{"compound": "orthorhombic Ca3 O1 Si1", "space_group": "Imma, No. 74", "system": "lattice parameters set to Sr₃SiO values", "method": "PBEsol", "calculated min. direct gap [eV]": 0.371, "measured": "unstrained Ca3 O1 Si1 (Imma): band gap 0.87 eV (powder, diffuse reflectance)"}
{"compound": "monoclinic Be1 Cu2 S2 Se2 Sn1", "space_group": "C2, No. 5", "method": "PBEsol", "incompressibility [GPa]": 77}
{"compound": "ScInS2", "space_group": "R-3m", "method": "PBEsol", "volume per atom [A^3/atom]": 21.5}
{"compound": "tetragonal B1 Co1 La1 N1", "space_group": "P4/nmm, No. 129", "method": "PBEsol", "remark": "without LO-TO splitting", "highest optical phonon frequency at Γ [cm⁻¹]": 922}
{"compound": "rhombohedral Lu2 S1 Si1", "space_group": "R-3m, No. 166", "system": "lattice parameters set to Sc₂SiS values", "method": "r2SCAN", "calculated electronic band gap [eV]": 0.00}
{"compound": "tetragonal thallium lithium iridium chloride (Tl₂LiIrCl₆)", "space_group": "I4/m, No. 87", "method": "HSE12s", "incompressibility [GPa]": 26}
{"compound": "tetragonal intermetallic Sc₃CoNi₂", "space_group": "P4/mmm, No. 123", "method": "TASK", "D(E) averaged from about 0.2 eV below to about 0.2 eV above EF [states/eV per atom]": 0.498, "spin polarization near EF [%]": -1.01, "maximum atom-resolved spin moment [μ_B]": 1.210}
{"compound": "IrPtAl2", "space_group": "Fm-3m", "method": "HISS", "volume per atom [A^3/atom]": 13.7}
{"compound": "orthorhombic intermetallic ErCoZn", "space_group": "Imma, No. 74", "method": "PBEsol", "density [g cm⁻³]": 10.26, "average distance from each atom to its closest neighbor [Å]": 2.632, "unit cell dimension a [Å]": 5.210, "unit cell dimension b [Å]": 5.216, "cell parameter along the c axis [Å]": 6.943, "⟨dNN⟩ (Er site, 16-fold coordination) [Å]": 3.033}
{"compound": "MgSnF6", "space_group": "C2/m", "method": "RPA@r2SCAN", "ΔEf [eV atom⁻¹]": -3.10}
{"compound": "tetragonal beryllium cadmium selenide (BeCd₄Se₅)", "space_group": "I-4, No. 82", "system": "pressurized to 2 GPa", "method": "PBEsol", "remark": "without LO-TO splitting", "highest optical phonon frequency at Γ [cm⁻¹]": 481}
{"compound": "cubic cobalt silicide (Co₂Si)", "space_group": "Fm-3m, No. 225", "system": "under biaxial strain of +2% in the (001) plane", "method": "HSE06", "volume per atom [A^3/atom]": 12.1, "measured": "unstrained Co2Si (Pnma): volume 10.89 Å³/atom (diffraction)"}